Calculated properties

As measured, SnCu3 (phase not stated) has a band gap of 0 eV (a metal, no gap). HSE06 gives epsilon-SnCu₃ in Pmmn a theoretical energy band gap of 0.0 eV.
r²SCAN predicts that Ni₃Co in I4/mmm has a lowest Γ-point phonon frequency excluding acoustic modes (imaginary reported as negative) of 203.3 cm-1.
HSE06 predicts that Y2ZnFe3 in R-3m has a theoretical energy band gap of 0.0 eV.
When Ag2SO4 (Fddd) is measured, the formation enthalpy is -716 kJ/mol, or -1.06 eV/atom (298.15 K, evaluated thermochemical table). MACE-MPA-0 (machine-learned potential) predicts that orthorhombic Ag2SO4 in Fddd has a ΔHf of -1.0 eV per atom.
EAM (force field) gives D03 AlCu₃ (+1.5% uniaxial strain along [111], other dimensions held) (remark: without LO-TO splitting) an ω_max(Γ) of 386 cm-1.
mBJ gives AlGaB₃N₅ in R3m (at 5 GPa) a theoretical smallest direct gap of 4.273 eV.
r²SCAN predicts that Al₃Ga₃As₂Sb₄ in P3m1 has a unit-cell edge length a of 4.235 angstrom, a lattice parameter c of 20.97 angstrom, a density ρ of 4.724 g/cm^3 and an average nearest-neighbour interatomic distance of 2.564 angstrom.
PBEsol predicts that PdB in I4/mmm (remark: without LO-TO splitting) has an ω_max(Γ) of 958 cm-1.
HSE06+D3 predicts that SnZrBr₈ in P2 has an average volume per atom of 35 Å³/atom.
SevenNet-l3i5 (machine-learned potential) gives L12 AlNi₃ (+1.2% biaxial strain in the (110) plane) a total energy per atom referenced to zero strain of 3.328 meV/atom and a ⟨σ∥⟩ (tension positive) of 3.904 GPa.
OFR2 predicts that SnCs₂H₆ in P3̄m1 (remark: doubtful) has a hole conductivity effective mass (directional harmonic mean) of 1.084 m0.
PBEsol gives RhLaP in I4₁md (-1.6% uniaxial strain along [110]) a N(E) within ~0.2 eV of EF of 0.539 states/eV per atom, a total energy per atom referenced to zero strain of 1.851 meV/atom and a σ (uniaxial, tension positive) of -1.951 GPa.
PBEsol gives YNi2P2 in P-3m1 (on the lattice of ScNi2P2) a N(E) within ~0.2 eV of EF of 0.650 states/eV per atom, a free-carrier plasma energy averaged over all directions of 4.854 eV, an in-plane Drude plasma frequency of 4.794 eV, a free-carrier plasma energy in the c direction of 4.972 eV, a mean ρ0 × λ over crystal directions of 10.91 10⁻¹⁶ Ω m² and an in-plane ρλ product of 11.43 10⁻¹⁶ Ω m².
PBEsol gives PbSrSe₂ in R3̄m an elastic Debye temperature θD of 223.2 K.
r²SCAN predicts that TiCsFrCl₆ in F4̄3m has a static dielectric constant κ of 6.
PET-OMat-S (machine-learned potential) gives Co₂Y₂CSi₂ in C2/m (at 1.5 GPa) an average volume per atom of 15 Å³/atom.
r²SCAN+SOC predicts that RaNa₄P₂ in R3̄m has an average volume per atom of 26 Å³/atom.
r²SCAN+SOC predicts that FeGa in Pm-3m has a N(E) within ~0.2 eV of EF of 0.999 states/eV per atom, a largest atomic spin magnetic moment of 2.424 μB and a magnitude of the largest atomic orbital magnetic moment of 0.079 μB.
HSE06 gives MoCu in Pmma an average volume per atom of 14 Å³/atom.
HSE06 predicts that GaNiAu₂ in P4/mmm (on the lattice of Ir2NiGa) has a theoretical energy band gap of 0.0 eV.
optB88-vdW gives TlV₂ in I4/mmm a N(E) within ~0.2 eV of EF of 0.712 states/eV per atom and an average electron speed at the Fermi level of 3.490 10⁵ m/s.
HSE06 predicts that Pd₃Se₂ in R32 (remark: without LO-TO splitting) has an ω_max(Γ) of 220 cm-1.
GW (G₀W₀@r²SCAN) predicts that HfSSe in P3m1 (at 4 GPa) has a theoretical energy band gap of 1.0 eV.
BEEF-vdW predicts that BiSn₂SbSe₅ in R3m has a ΔHf of -0.4 eV per atom.
r²SCAN+SOC gives Al₂ScYGe₂ in Pm an average volume per atom of 19 Å³/atom.
PBEsol gives PdSrTe in I4₁md a lowest Γ-point phonon frequency excluding acoustic modes (imaginary reported as negative) of 46.57 cm-1.
As measured, Mg2Si (Fm-3m) has a volume of 21.34 Å³/atom (diffraction). PBEsol predicts that Mg₂Si in P6̄2m has an average volume per atom of 19 Å³/atom.
PBEsol predicts that AlAgSc in P6̄m2 (remark: without LO-TO splitting) has an ω_max(Γ) of 303 cm-1.
WC gives ordered Ga₀.₅Al₀.₅N in P4̄m2 a theoretical energy band gap of 2.8 eV.
HSE06+BSE predicts that ordered Cd₀.₂Mg₀.₈O in I4̄m2 has an Eb^exc of the direct-exciton ground state of 0.793 eV and a lowest dipole-allowed exciton energy of 2.551 eV.
HSE06 predicts that GaAlIn₂Se₄ in Cm (remark: doubtful: a label or description may not fit the structure that was computed) has a lattice parameter c of 6.396 angstrom.
r²SCAN predicts that PbSi₂CGe₂ in P3m1 (+1% biaxial strain in the (11-20) plane) has a unit-cell edge length a of 3.888 angstrom, a lattice parameter c of 9.556 angstrom, a density ρ of 5.622 g/cm^3, an average nearest-neighbour interatomic distance of 2.214 angstrom, a minimum first-shell distance around C of 1.877 angstrom and a maximum distance from C to its first-shell neighbors of 1.877 angstrom.